Calculated properties

| Crystal | Symmetry | Case | Functional | Remark | Result | experiment |
|---|---|---|---|---|---|---|
| Zn2BiI | P4/mmm | - | PET-OMat-S (machine-learned potential) | - | atomic volume 27 A^3/atom | - |
| Sc2HfO | P63/mmc | - | MACE-MPA-0 (machine-learned potential) | - | min. optical phonon freq. at Γ (imag. as negative) 49.88 cm^-1 | - |
| Br$_{4}$Cl$_{2}$K$_{2}$Se | I4/m | - | r2SCAN+D4 | - | atomic volume 30 A^3/atom | - |
| Ga$_{5}$N$_{3}$Se$_{3}$ | Pmm2 | - | DFT (PBEsol) | - | atomic volume 16 A^3/atom | - |
| Mg$_{3}$PbSeTe$_{3}$ | Pmm2 | - | PET-OMat-S+D3(BJ) (machine-learned potential) | without LO-TO splitting | highest Γ-point phonon frequency 274 cm^-1 | - |
| TiSi2O6 | C2 | - | DFT-LDA | - | atomic volume 14 A^3/atom | - |
| Ir$_{2}$Si | I4/mmm | in the unit cell of Pt$_{2}$Si | r2SCAN meta-GGA | - | average nearest-neighbor distance ⟨d$_{NN}$⟩ 2.473 Å; average distance from the Ir site to its 10 nearest neighbors 2.702 Å | - |
| C$_{2}$HgN$_{2}$O$_{2}$ | Cmce | pressure: 3 GPa | HSE06+D3 | - | theoretical lowest direct bandgap 4.930 eV | C2HgN2O2 (Cmce) at ambient pressure: optical gap = 4.4 eV (optical measurement) |
| Mn6Cu2In | Immm | - | BLYP | not the ground state; doubtful | DOS within ~0.2 eV of E$_{F}$ 0.778 states/eV per atom | - |
| Nb2WMo | P4/mmm | - | r2SCAN meta-GGA | - | DOS within ~0.2 eV of E$_{F}$ 0.597 states/eV per atom; mean Fermi velocity ⟨v$_{F}$⟩ 7.434 10⁵ m/s; G$_{VRH}$ 77.18 GPa; polycrystalline Young's modulus (Hill) 208.7 GPa; C$_{11}$ 396.9 GPa; C$_{12}$ 157.4 GPa | - |
| Hf2RuPdAs2 | I-42d | - | AM05 | - | theoretical energy gap 0.5 eV | - |
| InTlF6 | R-3 | on the lattice of BiTlF6 | DFT (PBEsol) | doubtful: it relaxed to a cell whose proportions differ from the given one's by over 8% | C$_{13}$ 9.33 GPa; C$_{33}$ 50.75 GPa; C$_{44}$ 30.41 GPa; Voigt-Reuss-Hill Poisson ratio ν$_{VRH}$ -0.030; longitudinal wave speed c$_{L}$ in a polycrystal 2.679 km/s; speed of sound (shear waves, polycrystal) 1.922 km/s | - |